compound, space group, case, method, remark, result, lab value
Hg₂ZnTe₃, #44, -, HSE06, -, computed smallest valence-to-conduction band separation at the same k-point 0.54 eV; computed band-gap energy (incl. SOC) 0.26 eV; volumetric mass density 7.11 g/cm3; E_hull (compound itself excluded from the hull) 7 meV atom⁻¹, -
AgMg₂GaSe₄, #121, -, r2SCAN, -, "κ_lat along the a axis at 300 K from the phonon Boltzmann equation in r2SCAN 2.55 W/(m K); κ_lat,b (300 K, BTE, r2SCAN) 2.55 W/(m K); lattice thermal conductivity along [001] at 300 K obtained by solving the BTE with r2SCAN force constants 2.44 W/(m K); cutoff MFP giving half of the total lattice thermal conductivity at 300 K by the BTE with the r2SCAN meta-GGA 67.4 nm; κ_L (avg., isotopically pure, 300 K, r2SCAN-BTE) 2.56 W/(m K); r2SCAN four-phonon scattering fraction for heat-carrying modes at 300 K 24.3 %", -
SrRuO₄, #88, -, r2SCAN, -, volumetric mass density 4.80 g/cm3; E_hull (compound itself excluded from the hull) -2 meV atom⁻¹; cohesive energy of the solid 5.05 eV per atom, -
beta-PbTeO₃, -, -, r2SCAN+rVV10, -, modulus of rigidity (G) 25 GPa; modulus of elasticity in tension 64 GPa, -
monoclinic ScOF, -, -, r2SCAN, -, mean atomic volume 11.4 Å³/atom, volume 11.46 Å³/atom (diffraction)
LiAg₆F₁₂, #2, -, r2SCAN, -, total magnetic moment per atom 0.16 μ_B/atom, -
Cu₂VO₃(AsO₄), #9, -, r2SCAN+U, -, volumetric mass density 4.22 g/cm3; E_hull (compound itself excluded from the hull) 3 meV atom⁻¹, -
NpBi₃, #221, -, "r2SCAN, from the optical spectrum", -, intraband plasma frequency 5.70 eV, -
CdBe2Se3, Fdd2, -, r2SCAN+rVV10, -, mean atomic volume 20.3 Å³/atom, -
Bi₂TiO₅, #36, -, r2SCAN, -, computed Kane energy at the minimum direct band gap 1.18 eV, -
PdNb₂O₆, #136, -, the spin-polarised Bethe-Salpeter equation (on G0W0's levels from HSE06), -, lowest d-d exciton energy (BSE) 1.72 eV, -
AgAlTe2, P-4m2, -, r2SCAN, -, total magnetic moment per atom 0.00 μ_B/atom, -
Pa₂Os, #140, -, "r2SCAN+rVV10, for the best-conducting or the mean polarisation", above a zero of ε1 at 1.85 eV that is too damped to count, E_pl of the lowest plasmon mode (best-conducting or average polarization) 14.58 eV, -
ZrFe₆Ga₆, #71, -, r2SCAN, -, volumetric mass density 7.75 g/cm3; E_hull (compound itself excluded from the hull) -27 meV atom⁻¹; cohesive energy of the solid 4.17 eV per atom; electronic DOS g(E_F) 0.37 per eV per atom, -
Pd₄Cu₅Al, #2, -, r2SCAN, -, "signed spin polarisation of the current (majority +, minority −) 0.00 %; lowest intraband plasma frequency over all polarization directions 5.18 eV; largest principal value of the plasma frequency tensor 6.91 eV; ρ_0λ 11.9 10⁻¹⁶ Ω m²; ρλ along the best axis 8.9 10⁻¹⁶ Ω m²; resistivity–mean free path product along the least favorable axis 14.8 10⁻¹⁶ Ω m²", -
Ti₂Si₂O₇, #12, "(110) surface, against: water", r2SCAN, -, semilocal IP 4.51 eV; electron affinity (semilocal DFT) 3.47 eV, -
Y₂Ni₂Sn, #71, "(013) surface, no spin", PBEsol, -, work function 3.61 eV, -
hexagonal BaTiO₃, #194, -, r2SCANh, -, total magnetic moment per atom 0.00 μ_B/atom, -
Ca₂Ge₂As₃P, #5, -, HSE06, -, computed bandgap energy 1.17 eV, -
W17O47, P2/m, -, r2SCANh, -, formation enthalpy -2.25 eV per atom, -
ZnMoO4, P-1, -, HSE06, -, computed smallest valence-to-conduction band separation at the same k-point 5.37 eV; volumetric mass density 4.26 g/cm3; E_hull (compound itself excluded from the hull) -23 meV atom⁻¹, "optical gap 3.96 eV (roughly, as the cut-off of a 2 mm thickness, at an unstated temperature, by optical transmission, on a single crystal), density 4.34 g/cm³"
CoNb3S6, P6322, -, r2SCAN, -, "E(lowest collinear) − E(noncollinear) 0.0 meV per magnetic atom; frozen-geometry noncollinear (NCL) energy gain 0.0 meV per magnetic atom; stabilisation energy of non-coplanar magnetic order with respect to the lowest-energy planar or collinear order 0.0 meV per magnetic atom; stabilization energy of the most stable spin configuration found, collinear or not, relative to the trial's own configuration 0.0 meV per magnetic atom; net moment per magnetic atom from an unconstrained noncollinear calculation 0.00 μ_B; μ₀M (noncollinearity allowed) 0.00 T", -
NdMg₄Ga₂, #136, -, r2SCAN, -, volumetric mass density 4.08 g/cm3; E_hull (compound itself excluded from the hull) 34 meV atom⁻¹; electronic DOS g(E_F) 0.48 per eV per atom, -
MgHg2Te3, Cc, "temperature: 300, mass of: Hg, mass: 65.4", "Boltzmann equation in r2SCAN+rVV10, with Hg's mass set to 65.4", -, "r2SCAN Boltzmann-transport lattice thermal conductivity κ_lat at 300 K, averaged over x, y and z, with the mass of one element artificially changed 0.79 W/(m K); phonon thermal conductivity κ_ph in the highest-κ direction at 300 K, from the Boltzmann equation with r2SCAN and a modified mass for one element 0.82 W/(m K); lowest directional κ_L at 300 K (r2SCAN, phonon BTE, mass of one element altered) 0.75 W/(m K); lattice thermal conductivity anisotropy κ_max/κ_min at 300 K with one element's mass changed (BTE, r2SCAN) 1.09; orientationally averaged lattice thermal conductivity κ_l at 300 K with monoisotopic elements and mass substitution on one species (Peierls–Boltzmann equation, r2SCAN) 0.79 W/(m K); average frequency-normalised phonon broadening at 300 K from Boltzmann transport in r2SCAN with a modified mass for one element 4.62 %", -